DFT results

r2SCAN+rVV10 run on C14H17N3O5 (P-1) finished: average C Bader charge = 0.47 e, average H Bader charge = 0.22 e, average O Bader charge = -1.24 e, average N Bader charge = -1.34 e
r²SCAN run on Au4ScY3 (P4/mmm) finished: number of 4d electrons per yttrium atom in filled states = 2.1, E_F-referenced center of mass of the occupied Y 4d partial DOS = -2.63 eV, number of 3d electrons per scandium atom in filled states = 1.8, E_F-referenced center of mass of the occupied Sc 3d partial DOS = -2.36 eV, number of 5d electrons per gold atom in filled states = 9.6, E_F-referenced center of mass of the occupied Au 5d partial DOS = -5.08 eV
r²SCAN run on monoclinic fergusonite-type holmium niobate finished: G = 65.6 GPa, E-modulus = 173 GPa, Poisson ratio = 0.32, volumetric mass density = 7.35 g/cm³, bulk modulus under hydrostatic loading = 156 GPa, A^U = 0.81; vs experimental value: bulk modulus 185 GPa (fergusonite, monoclinic, 300 K, high-pressure powder XRD)
r²SCAN run on Pt4MgLa2Sb3 (P-4m2) finished: shortest Pt–Sb bond length = 2.59 Å, shortest Mg–Pt bond length = 2.66 Å, shortest La–Sb bond length = 3.41 Å
r²SCAN run on BiIrMg (F-43m) finished: number of 5d electrons per iridium atom in filled states = 8.5, E_F-referenced center of mass of the occupied Ir 5d partial DOS = -2.23 eV, number of 6s electrons per bismuth atom in filled states = 1.8, E_F-referenced center of mass of the occupied Bi 6s partial DOS = -11.38 eV, number of 6p electrons per bismuth atom in filled states = 3.5, E_F-referenced center of mass of the occupied Bi 6p partial DOS = -3.71 eV
r²SCAN run on Zn5Sr (Pnma) finished: wavelength of the dip in R(λ) = 700 nm, minimum reflectance of the dip = 57 %
r²SCAN run on AlPdMg2 (P6_3/mmc) finished: maximum ρλ over the transport axes = 26.2 ×10⁻¹⁶ Ω m²
r²SCAN run on Ca3Ag2Ga7 (R-3m) finished: atomic volume = 19.7 Å3/atom
r2SCAN+rVV10 run on HgSbAs (R3m) finished: single-crystal elastic constant C11 = 59.5 GPa, single-crystal elastic constant C12 = 25.6 GPa, single-crystal elastic constant C13 = 14.0 GPa, single-crystal elastic constant C33 = 12.4 GPa, single-crystal elastic constant C44 = 9.0 GPa, single-crystal elastic constant C14 = 2.6 GPa
r2SCAN+rVV10 run on SnBi3Rb3S8 (R-3m) finished: occupied Sn 5s band centre relative to the VBM = -7.59 eV, number of 5p electrons per tin atom in filled states = 2.0, number of 3p electrons per sulfur atom in filled states = 4.8, occupied S 3p band centre relative to the VBM = -1.86 eV
r²SCAN run on UPtSrO6 (P-31c) finished: electric field gradient (EFG) V_zz at strontium nuclei = -5.82 ×10²¹ V/m², η_Q(Sr) = 0.00, Sr quadrupolar coupling constant C_Q (absolute value) = 42.9 MHz, maximum strontium nuclear quadrupole resonance (NQR) frequency = 7.16 MHz, electric field gradient (EFG) V_zz at uranium nuclei = 30.0 ×10²¹ V/m², η_Q(U) = 0.00
r²SCAN run on Pd5Ni (P4/mmm) finished: ε′(633 nm) = -17, imaginary part of the dielectric function at 633 nm = 19
r2SCAN+rVV10 run on C10H16N2O8 (P-1) finished: mean C Bader volume = 7.8 Å³, mean H Bader volume = 4.0 Å³, mean O Bader volume = 16.4 Å³, mean N Bader volume = 12.6 Å³
r2SCAN+rVV10 run on AgLuBaTeS2 (P2_1/m) finished: occupied S 3p band centre relative to the VBM = -3.75 eV
r²SCAN run on Ga2Zn2AgCu2 (C2/m) finished: ε″ (interband, 3 eV) = 12, ε″ (interband, 5 eV) = 4.3
r²SCAN run on Sr(NO3)2 (Fdd2) finished: valence-band separation E_v1 − E_v2 = 0.00 eV
r²SCAN run on Al3CuPd4 (P4/mmm) finished: Pd 4d partial density of states at the Fermi level per eV per Pd atom = 0.22, Cu 3d partial density of states at the Fermi level per eV per Cu atom = 0.10, Al 3p partial density of states at the Fermi level per eV per Al atom = 0.32
r²SCAN run on Sn4CuRh2 (R-3m) finished: number of 4d electrons per rhodium atom in filled states = 8.5, E_F-referenced center of mass of the occupied Rh 4d partial DOS = -2.59 eV, number of 3d electrons per copper atom in filled states = 9.7, E_F-referenced center of mass of the occupied Cu 3d partial DOS = -3.22 eV, number of 5s electrons per tin atom in filled states = 1.4, E_F-referenced center of mass of the occupied Sn 5s partial DOS = -7.51 eV
r²SCAN run on RhCeGe (Pnma) finished: N(E_F) = 0.45 per eV per atom
r²SCAN run on Sc5Rh2 (C2/c) finished: reflectance at 450 nm = 42 %, reflectance at 550 nm = 49 %, reflectance at 633 nm = 53 %, reflectance at 650 nm = 53 %
r2SCAN+U run on Na3Ni2GaO6 (C2/m) finished: valence-band separation E_v1 − E_v2 within the VBM spin channel = 0.11 eV
r²SCAN run on Ga3CuCe (I4mm) finished: average Ce Bader charge = 1.45 e, average Cu Bader charge = -0.59 e, average Ga Bader charge = -0.29 e
r2SCAN+rVV10 run on C16H48Si8 (P-1) finished: atomic volume = 9.8 Å3/atom
r2SCAN+rVV10 run on Sn2RbBr5 (I4/mcm) finished: hydrostatic pressure coefficient of the energy gap = -86.4 meV/GPa, computed dE_g/d ln V = 1.34 eV, bulk modulus under hydrostatic loading = 15.5 GPa